Simulation summary

[DFT (PBEsol)] orthorhombic CuZnGa₂ in Cmcm, (010)-plane biaxial strain: -2%: density of states within about 0.2 eV of the Fermi energy = 0.264 states/eV per atom, energy relative to the unstrained structure = 5.883 meV/atom, mean in-plane stress σ_∥ (positive = tensile) = -2.679 GPa
[DFT (r2SCAN)] NbV5C4 in P4/m: density of states within about 0.2 eV of the Fermi energy = 0.500 states/eV per atom
[DFT-LDA] nickel (Ni), uniaxially strained by +1.5% along [111], zero transverse strain: density of states within about 0.2 eV of the Fermi energy = 1.785 states/eV per atom, mean Fermi speed = 2.683 10⁵ m/s, spin polarization near the Fermi level = -79.34 %, maximum local spin moment = 0.609 μ_B; vs measured: unstrained Ni (Fm-3m): ordered moment = 0.6 μB (for Ni, reduced to saturation at 0 K)
[PBEsol+SOC] hexagonal NiAuPd₃In in P6̄m2 (remark: doubtful: the average over energy may be far from the value at the Fermi level itself, and can even change the other way): density of states within about 0.2 eV of the Fermi energy = 0.522 states/eV per atom
[DFT (r2SCAN)] monoclinic YAuGa in C2/m: density of states within about 0.2 eV of the Fermi energy = 0.349 states/eV per atom, modulus of rigidity (Hill average) = 51.72 GPa, modulus of elasticity (Hill average) = 132.3 GPa, ν_VRH = 0.279, polycrystalline longitudinal sound velocity = 4.207 km s⁻¹, transverse acoustic velocity v_T in polycrystalline form = 2.328 km s⁻¹
[AM05] monoclinic Rh₃ReAs₄ in Pm: density of states within about 0.2 eV of the Fermi energy = 0.547 states/eV per atom
[hybrid DFT (HSE06)] rhombohedral Pd₆Cu in R3̄: density of states within about 0.2 eV of the Fermi energy = 1.143 states/eV per atom, elastic stiffness coefficient c11 = 232.8 GPa, elastic stiffness coefficient c12 = 138.7 GPa, elastic stiffness coefficient c13 = 126.0 GPa, elastic stiffness coefficient c33 = 257.1 GPa, elastic stiffness coefficient c44 = -28.45 GPa
[LDA+SOC] CrF3 in Pm-3m: density of states within about 0.2 eV of the Fermi energy = 0.656 states/eV per atom, maximum local spin moment = 3.092 μ_B, largest absolute orbital contribution to an atom's magnetic moment = 0.109 μ_B; vs measured: CrF3 (R-3c): ordered moment = 3 μB (for Cr, 4.2 K)
[DFT (PBEsol)] hexagonal CdMoN₂ in P6₃mc, uniaxial [0001] strain of -1.5%: density of states within about 0.2 eV of the Fermi energy = 0.136 states/eV per atom, energy relative to the unstrained structure = 3.907 meV/atom, uniaxial normal stress (compression negative) = -6.323 GPa
[SCAN] V2N in P42/mnm: density of states within about 0.2 eV of the Fermi energy = 0.849 states/eV per atom
[DFT (PBEsol)] trigonal BaIrSiO₆ in P312: density of states within about 0.2 eV of the Fermi energy = 0.633 states/eV per atom, spin polarization near the Fermi level = 26.62 %, maximum local spin moment = 0.714 μ_B
[DFT-LDA] tetragonal Pt₃PdFe₄ in P4mm: density of states within about 0.2 eV of the Fermi energy = 0.887 states/eV per atom, spin polarization near the Fermi level = -33.55 %, maximum local spin moment = 2.793 μ_B, MAE (positive for easy axis) = 1.174 meV/atom, K_u = 14.51 MJ/m³, m_L (most magnetic element) = 0.064 μ_B
[DFT (PBEsol)] TiMnIr6 in P-6m2: density of states within about 0.2 eV of the Fermi energy = 0.707 states/eV per atom, spin polarization near the Fermi level = 25.53 %, modulus of rigidity (Hill average) = 186.2 GPa, modulus of elasticity (Hill average) = 462.5 GPa, elastic stiffness coefficient c11 = 584.5 GPa, elastic stiffness coefficient c12 = 169.3 GPa
[DFT (PBEsol)] tetragonal YCu₂Ga₂ in P4/nmm (remark: doubtful): density of states within about 0.2 eV of the Fermi energy = 0.512 states/eV per atom
[hybrid DFT (HSE06)] cubic IrPt in Pm3̄m: density of states within about 0.2 eV of the Fermi energy = 0.799 states/eV per atom, mean Fermi speed = 7.710 10⁵ m/s
[vdW-DF2] CaY2Pt3 in P4/mmm: density of states within about 0.2 eV of the Fermi energy = 0.476 states/eV per atom
[r2SCAN+D3(BJ)] trigonal TaTi₂Se₄Te₂ in P3m1: density of states within about 0.2 eV of the Fermi energy = 0.690 states/eV per atom
[DFT (PBEsol)] monoclinic Mg₂Pt₂Si₃ in C2/m, in the Mg₂Ni₂Si₃ lattice: density of states within about 0.2 eV of the Fermi energy = 0.251 states/eV per atom
[DFT-LDA] rhombohedral MnTeS₂ in R3̄m, (0001)-plane biaxial strain: -2%: density of states within about 0.2 eV of the Fermi energy = 0.613 states/eV per atom, mean Fermi speed = 4.304 10⁵ m/s, spin polarization near the Fermi level = -49.12 %, maximum local spin moment = 1.814 μ_B, K_u = -1.435 MJ/m³, m_L (most magnetic element) = 0.021 μ_B
[hybrid DFT (HSE06)] tetragonal silver gallium telluride (AgGaTe₂) in I4/mcm: density of states within about 0.2 eV of the Fermi energy = 0.036 states/eV per atom
[DFT (r2SCAN)] orthorhombic NiCo₃B₂ in Fmm2: density of states within about 0.2 eV of the Fermi energy = 0.673 states/eV per atom, spin polarization near the Fermi level = -61.99 %, maximum local spin moment = 1.381 μ_B
[MGGAC] orthorhombic Ta₃Co in Cmmm, under an applied pressure of 8 GPa: density of states within about 0.2 eV of the Fermi energy = 0.988 states/eV per atom, mean Fermi speed = 3.261 10⁵ m/s
[WC] tetragonal Ti₃Mo₅ in P4/mmm: density of states within about 0.2 eV of the Fermi energy = 1.073 states/eV per atom
[OFR2] orthorhombic Hg₂ZnTe₃ in Immm, in the Cd₂ZnTe₃ lattice: density of states within about 0.2 eV of the Fermi energy = 0.563 states/eV per atom
[LAK] monoclinic ScInCS in P2/m, uniaxial [001] strain of +1.5%: density of states within about 0.2 eV of the Fermi energy = 0.092 states/eV per atom
[DFT (r2SCAN)] Y3CuO in P4/mbm: density of states within about 0.2 eV of the Fermi energy = 0.724 states/eV per atom
[HSE12s] rhombohedral SrCo₃ in R3̄m, in the SrCu₃ lattice: density of states within about 0.2 eV of the Fermi energy = 0.372 states/eV per atom, spin polarization near the Fermi level = -14.06 %, maximum local spin moment = 2.065 μ_B
[mBEEF] BaMn2NP in Cmcm, at 5 GPa (remark: not the ground state): density of states within about 0.2 eV of the Fermi energy = 0.640 states/eV per atom, spin polarization near the Fermi level = -0.88 %
[r2SCAN+SOC] trigonal Ti₂RhCu₃Al₂ in P3m1: density of states within about 0.2 eV of the Fermi energy = 0.558 states/eV per atom
[DFT (PBEsol)] Ga4AlN2As3 in R3m, +1% uniaxial strain along [1-100]: density of states within about 0.2 eV of the Fermi energy = 0.071 states/eV per atom, energy relative to the unstrained structure = 0.529 meV/atom, uniaxial normal stress (compression negative) = 0.941 GPa
[DFT (r2SCAN)] orthorhombic CoPt₂Ni₃ in Pmmm, under an applied pressure of 4 GPa: density of states within about 0.2 eV of the Fermi energy = 0.959 states/eV per atom, spin polarization near the Fermi level = -62.59 %, maximum local spin moment = 2.045 μ_B
[LDA+SOC] tetragonal La₂CrRu₃P₄ in P4̄m2 (remark: doubtful): density of states within about 0.2 eV of the Fermi energy = 0.724 states/eV per atom